Calculated properties

In experiments on PbS (Fm-3m), the volume is 25.91 Å³/atom (150 K, diffraction). lead sulphide (PbS) (P6₃mc) was studied in GGA-PBEsol, where its average volume per atom equals 26.2 Å³ per atom.

BeGeAs2 (R3m) was studied in SevenNet-l3i5 (machine-learned potential), where its average volume per atom equals 20.4 Å³ per atom.

Within rigid-ion Morse (force field), Mg3ZnO4 (R-3m) is found to have an average volume per atom of 9.4 Å³ per atom.

ordered Sn₀.₀₆₂₅Ge₀.₀₆₂₅Si₀.₈₇₅ (Cm) was studied in GFN1-xTB (tight binding), where its average volume per atom equals 22.6 Å³ per atom.

When Au3Cu (Pm-3m) is measured, the volume is 15.58 Å³/atom (diffraction). L12-ordered Au₃Cu was studied in EAM (force field), where its average volume per atom equals 15.3 Å³ per atom.

When TiSi2 (Fddd) is measured, the volume is 14.14 Å³/atom (diffraction). C54 titanium disilicide (Fddd) was studied in PET-OMat-S (machine-learned potential), where its average volume per atom equals 14.1 Å³ per atom.

YTaBr3Cl5 (P1) was studied in LDA, where its average volume per atom equals 27.3 Å³ per atom.

Within PBE+D3(BJ)+SOC, ordered BeTe₀.₂₅Se₀.₇₅ (P4̄3m) is found to have an average volume per atom of 18.0 Å³ per atom.

Within GGA-PBE, intermetallic Ir₃Pd (Pm3̄m) is found to have an average volume per atom of 14.7 Å³ per atom.

TiCu2 (Cmcm) was studied in LDA, where its average volume per atom equals 12.5 Å³ per atom.

SeTe₂Zn₃ (P3m1) was studied in GGA-PBE, where its average volume per atom equals 27.3 Å³ per atom.

Within GGA-PBEsol, ordered Mg₀.₅Cd₀.₂₅Zn₀.₂₅O (R3̄m) is found to have an average volume per atom of 10.4 Å³ per atom.

Al₃As₂O₁₂P (C2) was studied in GGA-PBE, where its average volume per atom equals 14.3 Å³ per atom.

Experimentally, NiMn (P4/mmm) has a volume of 11.89 Å³/atom (diffraction). L10 NiMn (P4/mmm) was studied in MACE-MPA-0 (machine-learned potential), where its average volume per atom equals 12.6 Å³ per atom.

When CsI (Pm-3m) is measured, the volume is 47.62 Å³/atom (diffraction). Within r²SCAN, NaCl-type cesium iodide is found to have an average volume per atom of 59.3 Å³ per atom.

TiGeO4 (P63mc) was studied in MACE-MPA-0 (machine-learned potential), where its average volume per atom equals 23.1 Å³ per atom.